First-principles data

| compound | symmetry | case | theory | remark | result | expt. |
|---|---|---|---|---|---|---|
| MnS$_{2}$ | Pa$\bar{3}$ | opposite spins on successive (001) layers | DFT-PBEsol | - | density of electronic states g(E) within roughly 0.4 eV on either side of the Fermi level 0.700 states/eV per atom; largest on-site spin moment 1.223 μB; energy relative to the FM-initialized state 11.21 meV per Mn atom | MnS2 (pyrite, Pa-3): ordered moment = 5 μB (for Mn) |
| Al$_{2}$Ni$_{2}$Si | P6$_{3}$/mmc | - | DFT-PBE | - | mean atomic volume 14.2 A^3/atom | - |
| full-Heusler Ga$_{2}$IrLi | - | - | DFT-r2SCAN | - | mean atomic volume 13.7 A^3/atom | volume = 13.53 Å³/atom (diffraction) |
| GaSc$_{2}$Y$_{3}$N$_{6}$ | P3m1 | - | PET-OMat-S (machine-learned potential) | - | arithmetic mean of the Voigt and Reuss shear moduli 80.96 GPa; polycrystalline Young's modulus (Hill) 209.4 GPa; elastic stiffness constant C$_{11}$ 309.4 GPa; elastic stiffness constant C$_{12}$ 117.8 GPa; elastic stiffness constant C$_{13}$ 80.51 GPa; elastic stiffness constant C$_{33}$ 342.8 GPa | - |
| GaAlLa$_{2}$O$_{6}$ | R$\bar{3}$ | under an applied pressure of 10 GPa | DFT-PBE | - | electron effective mass 1.41 m_e | - |
| YTaO4 | Cmmm | - | MACE-MPA-0 (machine-learned potential) | - | min. optical phonon freq. at Γ (imag. as negative) -112.3 cm^-1 | - |
| HfO$_{2}$ | P$\bar{3}$m1 | - | GW (G0W0@PBE) | - | theoretical E$_{g}$ 6.37 eV | HfO2 (monoclinic, P21/c): band gap = 5.7 eV |
| anti-CdCl2-type Cs$_{2}$O | - | ε$_{biax}$ = -1.5% in the (0001) plane | PET-MAD-S 1.6 (machine-learned potential) | doubtful: it relaxed to a cell whose proportions differ from the given one's by over 8% | mean atomic volume 32.6 A^3/atom | unstrained Cs2O (R-3m): volume = 33.10 Å³/atom (diffraction) |
| ReMoS$_{2}$Se$_{2}$ | Pm | ε$_{biax}$ = +1.2% in the (001) plane | PBE+D3(BJ) | - | density of electronic states g(E) within roughly 0.4 eV on either side of the Fermi level 0.200 states/eV per atom; strain energy 3.611 meV/atom; average in-plane stress (tensile positive) 2.628 GPa | - |
| ordered Hf$_{0.5}$Zr$_{0.5}$S$_{2}$ | - | two-dimensional (2D) nanosheet, uniaxially strained by +2.4% along a shortest lattice vector | DFT-PBE | - | theoretical E$_{g}$ 1.11 eV | - |
| GaScYN$_{3}$ | P3m1 | +1% uniaxial deformation along [11$\bar{2}$0] | DFT-PBEsol | - | theoretical E$_{g}$^dir 1.707 eV | - |
| ZnTe | F$\bar{4}$3m | - | DFT-r2SCAN | - | mean atomic volume 28.6 A^3/atom | volume = 28.22 Å³/atom (diffraction) |
| Cr$_{2}$MoSi$_{6}$ | C222 | (010) biaxial strain, ε$_{∥}$ = +1%, ε$_{⊥}$ = 0 | optB86b-vdW | - | theoretical E$_{g}$^dir 0.437 eV | - |
| Al$_{2}$GaBAs$_{4}$ | Cm | +1.6% uniaxial deformation along [100] | SevenNet-l3i5+D3(BJ) (machine-learned potential) | - | mean atomic volume 20.5 A^3/atom | - |
| TaSc$_{2}$KO$_{6}$ | P4mm | - | DFT-PBE | - | theoretical E$_{g}$^dir 1.992 eV | - |
| ThSi | P6$_{3}$/mmc | initialized in the NiAs-type phase | WC | doubtful: it includes the strain energy of another functional's geometry | ΔE relative to Pnma 390.9 meV/atom | - |
| CoCu3 | Pmmm | - | PET-OMat-S (machine-learned potential) | - | arithmetic mean of the Voigt and Reuss shear moduli 57.73 GPa; polycrystalline Young's modulus (Hill) 154.0 GPa; Poisson's ratio (Hill) 0.334; longitudinal sound speed in the polycrystalline material 5.083 km/s; transverse sound velocity v$_{t}$ of the polycrystalline aggregate 2.540 km/s; Debye characteristic temperature from elastic data 375.0 K | - |
| Al | Fm$\bar{3}$m | under an applied pressure of 6 GPa | rSCAN | - | mean atomic volume 15.1 A^3/atom | Al (Fm-3m) at ambient pressure: volume = 16.60 Å³/atom (diffraction) |
| InLiO$_{2}$ | R$\bar{3}$m | - | DFT-PBEsol | - | crystal density 5.866 g/cm^3; average nearest-neighbour interatomic distance 2.205 angstrom; lattice parameter along the a axis 3.175 angstrom; unit cell dimension c 14.95 angstrom; average of the 6 shortest interatomic distances from the In site 2.194 angstrom | - |
| MgSiN$_{2}$ | R3m | - | DFT (LDA) | without LO-TO splitting | maximum zone-center phonon frequency (no LO-TO splitting) 1063 cm^-1 | MgSiN2 (wurtzite-derived orthorhombic, Pna21): highest zone-centre phonon = 1026 cm⁻¹ (powder, Raman) |
| Ti2ZrS6 | P-3m1 | - | MACE-MPA-0+D3(BJ) (machine-learned potential) | - | mean atomic volume 20.1 A^3/atom | - |
| HgMgCl$_{2}$Br$_{2}$ | Cm | - | PET-OMat-S+D3(BJ) (machine-learned potential) | - | arithmetic mean of the Voigt and Reuss shear moduli 8.17 GPa; polycrystalline Young's modulus (Hill) 21.54 GPa | - |
| γ-Nb4N3 | I4/mmm | - | MACE-MPA-0 (machine-learned potential) | - | ΔH$_{f}$ -0.96 eV atom⁻¹ | - |
| SnCSe$_{4}$ | C2/m | - | DFT-r2SCAN | doubtful: it includes the strain energy of another functional's geometry | ΔH$_{f}$ 0.36 eV atom⁻¹ | - |
| NiCs$_{2}$F$_{4}$ | I4/mmm | - | PBE+U | - | mean atomic volume 19.3 A^3/atom | - |
| LaKNBr | R3m | ε$_{biax}$ = +0.8% in the (11$\bar{2}$0) plane | DFT-HSE06 | - | theoretical E$_{g}$ 3.10 eV | - |
| VSn3S8 | - | sheet, +3% biaxial strain in its plane | DFT-PBEsol | doubtful: the cells may be in different spin or electronic states, so their differences needn't come from the stated change | magnetic moment 0.00 μB per atom | - |
| ZnMgSi | P$\bar{6}$m2 | - | PET-MAD-S 1.6 (machine-learned potential) | doubtful: it relaxed to a cell whose proportions differ from the given one's by over 8% | incompressibility 57 GPa | - |
| Mo$_{3}$Nb | Cmmm | -2% uniaxial deformation along [010] | optB88-vdW | - | density of electronic states g(E) within roughly 0.2 eV on either side of the Fermi level 0.537 states/eV per atom; average band velocity magnitude at E$_{F}$ 6.994 10⁵ m/s; strain energy 5.651 meV/atom; uniaxial stress (+ tensile, − compressive) -5.531 GPa | - |
| TiZrHfTe$_{6}$ | R3 | - | DFT-HSE06 | - | theoretical E$_{g}$ 0.00 eV | - |
| Cd2AsF | R3m | at 2 GPa | DFT-PBE | - | lattice parameter along the a axis 4.500 angstrom; unit cell dimension c 13.40 angstrom; crystal density 6.755 g/cm^3; average nearest-neighbour interatomic distance 2.514 angstrom | - |
| ilmenite-type SnZnO$_{3}$ | - | - | revPBE | - | theoretical E$_{g}$ 1.57 eV | optical gap = 3.7 eV (at an unstated temperature, by optical absorption) |